DFT results

LaBi3Ge3Se3S9 (space group R3c), temperature: 300 by DFT (r2SCAN) -> lattice contribution to the thermal conductivity at 300 K, maximized over direction (Boltzmann equation, r2SCAN functional) 0.45 W/m-K, lattice contribution to the thermal conductivity at 300 K (directional average, single isotope per element, r2SCAN + BTE) 0.44 W/m-K, four-phonon scattering fraction for heat-carrying modes at 300 K from the Boltzmann transport equation with r2SCAN 14.1 %, MFP below which phonons contribute 50% of κ_lat at 300 K (r²SCAN, BTE) 24.4 nm, κph,a (300 K, r2SCAN BTE) 0.45 W/m-K, κ_lat,b (300 K, BTE, r2SCAN) 0.45 W/m-K
Au2InAlTe4 (space group I222), temperature: 300 by r2SCAN+rVV10 -> lattice contribution to the thermal conductivity at 300 K, maximized over direction (Boltzmann equation, r2SCAN functional) 1.64 W/m-K, lattice contribution to the thermal conductivity at 300 K (directional average, single isotope per element, r2SCAN + BTE) 1.28 W/m-K, four-phonon scattering fraction for heat-carrying modes at 300 K from the Boltzmann transport equation with r2SCAN 17.8 %, MFP below which phonons contribute 50% of κ_lat at 300 K (r²SCAN, BTE) 48.3 nm, κph,a (300 K, r2SCAN BTE) 1.64 W/m-K, κ_lat,b (300 K, BTE, r2SCAN) 0.65 W/m-K
ilmenite-type zinc metasilicate (space group R-3) by DFT (r2SCAN) -> lattice contribution to the thermal conductivity at 300 K, maximized over direction (Boltzmann equation, r2SCAN functional) 14.60 W/m-K, κL(isotopically pure)/κL(natural) − 1 (r2SCAN, 300 K) 2.4 %
ZnAl2GeN4 (space group Pmn21), temperature: 300, grain: 20 by DFT (r2SCAN) -> lattice contribution to the thermal conductivity at 300 K, maximized over direction (Boltzmann equation, r2SCAN functional) 75.04 W/m-K, lattice contribution to the thermal conductivity at 300 K (directional average, single isotope per element, r2SCAN + BTE) 75.36 W/m-K, four-phonon scattering fraction for heat-carrying modes at 300 K from the Boltzmann transport equation with r2SCAN 2.8 %, MFP below which phonons contribute 50% of κ_lat at 300 K (r²SCAN, BTE) 587.1 nm, κph,a (300 K, r2SCAN BTE) 74.57 W/m-K, κ_lat,b (300 K, BTE, r2SCAN) 62.03 W/m-K
ordered Ga0.5Al0.5N (space group P3m1), temperature: 300, grain: 20 by DFT (r2SCAN) -> lattice contribution to the thermal conductivity at 300 K, maximized over direction (Boltzmann equation, r2SCAN functional) 215.14 W/m-K, lattice contribution to the thermal conductivity at 300 K (directional average, single isotope per element, r2SCAN + BTE) 202.04 W/m-K, four-phonon scattering fraction for heat-carrying modes at 300 K from the Boltzmann transport equation with r2SCAN 2.7 %, MFP below which phonons contribute 50% of κ_lat at 300 K (r²SCAN, BTE) 537.1 nm, κph,a (300 K, r2SCAN BTE) 215.14 W/m-K, κ_lat,b (300 K, BTE, r2SCAN) 215.14 W/m-K
Ag2CuSbS4 (space group I-42m), temperature: 300 by DFT (r2SCAN) (remark: without scattering by electrons) -> lattice contribution to the thermal conductivity at 300 K, maximized over direction (Boltzmann equation, r2SCAN functional) 1.08 W/m-K, lattice contribution to the thermal conductivity at 300 K (directional average, single isotope per element, r2SCAN + BTE) 0.96 W/m-K, κph,a (300 K, r2SCAN BTE) 1.08 W/m-K, κ_lat,b (300 K, BTE, r2SCAN) 1.08 W/m-K, phonon thermal conductivity along the c axis at 300 K from r2SCAN Boltzmann transport calculations 0.71 W/m-K
c-boron monophosphide, temperature: 300 by r2SCAN+rVV10 -> lattice contribution to the thermal conductivity at 300 K, maximized over direction (Boltzmann equation, r2SCAN functional) 481.61 W/m-K, lattice contribution to the thermal conductivity at 300 K (directional average, single isotope per element, r2SCAN + BTE) 537.44 W/m-K, four-phonon scattering fraction for heat-carrying modes at 300 K from the Boltzmann transport equation with r2SCAN 2.1 %, MFP below which phonons contribute 50% of κ_lat at 300 K (r²SCAN, BTE) 627.9 nm, κph,a (300 K, r2SCAN BTE) 481.61 W/m-K, κ_lat,b (300 K, BTE, r2SCAN) 481.61 W/m-K; vs lab value: thermal conductivity = 350 W/(m K) (300 K)
RbCuSe4 (space group P212121), temperature: 300 by r2SCAN+rVV10 -> lattice contribution to the thermal conductivity at 300 K, maximized over direction (Boltzmann equation, r2SCAN functional) 1.27 W/m-K, lattice contribution to the thermal conductivity at 300 K (directional average, single isotope per element, r2SCAN + BTE) 0.73 W/m-K, four-phonon scattering fraction for heat-carrying modes at 300 K from the Boltzmann transport equation with r2SCAN 8.6 %, MFP below which phonons contribute 50% of κ_lat at 300 K (r²SCAN, BTE) 11.7 nm, κph,a (300 K, r2SCAN BTE) 1.27 W/m-K, κ_lat,b (300 K, BTE, r2SCAN) 0.46 W/m-K
La2O2Te (lanthanum oxytelluride) (space group P-3m1), temperature: 300 by DFT (r2SCAN) -> lattice contribution to the thermal conductivity at 300 K, maximized over direction (Boltzmann equation, r2SCAN functional) 8.89 W/m-K, lattice contribution to the thermal conductivity at 300 K (directional average, single isotope per element, r2SCAN + BTE) 8.15 W/m-K, four-phonon scattering fraction for heat-carrying modes at 300 K from the Boltzmann transport equation with r2SCAN 6.0 %, MFP below which phonons contribute 50% of κ_lat at 300 K (r²SCAN, BTE) 35.2 nm, κph,a (300 K, r2SCAN BTE) 7.59 W/m-K, κ_lat,b (300 K, BTE, r2SCAN) 7.59 W/m-K
Sr3LuBi3 (space group P213), temperature: 300 by r2SCAN+rVV10 -> lattice contribution to the thermal conductivity at 300 K, maximized over direction (Boltzmann equation, r2SCAN functional) 0.62 W/m-K, lattice contribution to the thermal conductivity at 300 K (directional average, single isotope per element, r2SCAN + BTE) 0.62 W/m-K, four-phonon scattering fraction for heat-carrying modes at 300 K from the Boltzmann transport equation with r2SCAN 13.3 %, MFP below which phonons contribute 50% of κ_lat at 300 K (r²SCAN, BTE) 7.3 nm, κph,a (300 K, r2SCAN BTE) 0.62 W/m-K, κ_lat,b (300 K, BTE, r2SCAN) 0.62 W/m-K
β-sodium metagallate, temperature: 300 by DFT (r2SCAN) -> lattice contribution to the thermal conductivity at 300 K, maximized over direction (Boltzmann equation, r2SCAN functional) 10.42 W/m-K, lattice contribution to the thermal conductivity at 300 K (directional average, single isotope per element, r2SCAN + BTE) 9.32 W/m-K, four-phonon scattering fraction for heat-carrying modes at 300 K from the Boltzmann transport equation with r2SCAN 8.2 %, MFP below which phonons contribute 50% of κ_lat at 300 K (r²SCAN, BTE) 51.3 nm, κph,a (300 K, r2SCAN BTE) 7.84 W/m-K, κ_lat,b (300 K, BTE, r2SCAN) 10.42 W/m-K
Pb4Sn2TaSbO13 (space group C2), temperature: 300 by DFT (r2SCAN) -> lattice contribution to the thermal conductivity at 300 K, maximized over direction (Boltzmann equation, r2SCAN functional) 0.99 W/m-K, lattice contribution to the thermal conductivity at 300 K (directional average, single isotope per element, r2SCAN + BTE) 0.94 W/m-K, four-phonon scattering fraction for heat-carrying modes at 300 K from the Boltzmann transport equation with r2SCAN 21.7 %, MFP below which phonons contribute 50% of κ_lat at 300 K (r²SCAN, BTE) 0.9 nm, κph,a (300 K, r2SCAN BTE) 0.96 W/m-K, κ_lat,b (300 K, BTE, r2SCAN) 0.91 W/m-K